Computed values

Hf3TaNb2C6 (C2/m), (010) surface, 9.6 Å film; rev-vdW-DF2; WF 3.93 eV
EuHgPb (P63mc), (10-10) surface, 8.6 Å film; HSE; calculated band gap 0.00 eV
CuPd6AuSn4 intermetallic (P-3m1); MACE-MPA-0 (machine-learned potential) (remark: without LO-TO splitting); top zone-centre optical mode 157 cm⁻¹
potassium gold sulfide (KAuS3) (C2/c); r2SCAN+D3(BJ)-ATM; average volume per atom 26.0 Å^3/atom
rhombohedral LaNiO3, Ca_La, 1 in 8; GGA-PBEsol; DOS within ~0.4 eV of E_F 0.459 states/eV per atom; net magnetic moment of the simulation cell (spin only) 0.000 μ_B; maximum local spin moment 0.000 μ_B
hafnium zirconium germanide (Hf3Zr2Ge3) (P63/mcm), Sc_Zr, 1 in 8; HSE (remark: doubtful); substitution energy E_sub 0.05 eV
WCr3 intermetallic (P4/mmm), B_i (q = 0), 32-atom cell, W-rich; SevenNet-0 (machine-learned potential); defect formation enthalpy ΔH_f -0.24 eV
chromium germanide (CrGe) (P6/mmm), (10-10) face, 14.3 Å film; HISS; calculated band gap 0.00 eV
titanium iron nitride (Ti5FeN6) (C2/m); MACE-MPA-0 (machine-learned potential) (remark: not the ground state); lowest zone-center optical phonon frequency (negative if imaginary) -84.61 cm⁻¹
Zr2SnSiTe2 (P-4m2), Hf_Zr, 1 in 8; HSE; calculated HOMO-LUMO energy gap ΔE_HL 0.000 eV
ScPt2Ga7 intermetallic (I4/mmm), Vac_Ga (q = 0) (4-fold site), 30-atom cell, from the pure elements; r²SCAN; defect formation enthalpy ΔH_f 1.15 eV
cobalt gallium germanide (Co6Ga5Ge) (Cmmm), (010) face, 12.1 Å film; GGA-PBEsol; DOS within ~0.2 eV of E_F 0.560 states/eV per atom; maximum local spin moment 0.000 μ_B
CrTiTaC3 (Cm), neutral Ta vacancy (site 1 of 2), 24-atom cell; GGA-PBEsol; average outward displacement of the defect's nearest neighbors -0.011 Å; largest atomic shift in the host crystal 0.219 Å
WPt14Pd (P4/mmm), neutral Pt vacancy (site 4 of 5), 32-atom cell, from the pure elements; GGA-PBEsol; defect formation enthalpy ΔH_f 1.27 eV
BiSbSe3, two-dimensional crystal; r²SCAN (remark: doubtful); E_vac − E_CBM 4.95 eV
Sr2LuWO6 (C2/m); AM05; DOS within ~0.4 eV of E_F 0.340 states/eV per atom
NbAu2 intermetallic (P6/mmm), Co_Au, 1 in 18; r²SCAN; DOS within ~0.4 eV of E_F 0.375 states/eV per atom
CaMgY2Au4 (R-3m), Zr substituting for Ca, 1 in 4; r²SCAN; lattice parameter a 4.965 Å; lattice constant c 24.34 Å; average bond length at the dopant site (8 nearest neighbors) 2.895 Å; change in average atomic volume -0.358 %
sodium lithium antimonide (NaLi2Sb) (Fm-3m), (110) face, 7.2 Å film; GGA-PBEsol; E_vac − E_CBM 3.48 eV
lanthanum lutetium copper oxide (LaLuCu2O5) (Cm); r²SCAN; density ρ 7.458 g/cm3; average nearest-neighbor distance 1.995 Å; lattice parameter a 12.69 Å; lattice parameter b 3.950 Å; lattice constant c 4.993 Å; conventional-cell β 112.1 deg
Ag2CuIn4 intermetallic (C2/m), (001) face, 10.8 Å film; HSE12s; calculated band gap 0.00 eV
hafnium niobium telluride (Hf2NbTe2) (I4/mmm); optPBE-vdW; DOS within ~0.4 eV of E_F 0.524 states/eV per atom
hafnium zirconium oxide (HfZrO) (P2/m); optB88-vdW (remark: doubtful: it includes the strain energy of another functional's geometry); energy of mixing ΔE_mix (reference states: Zr2O and Hf2O, both in space group Pnnm) 4.374 meV atom⁻¹
α-quartz SiO2 (P3221); GGA-PBEsol; average volume per atom 12.9 Å^3/atom; vs lab value: volume = 12.55 Å³/atom (diffraction)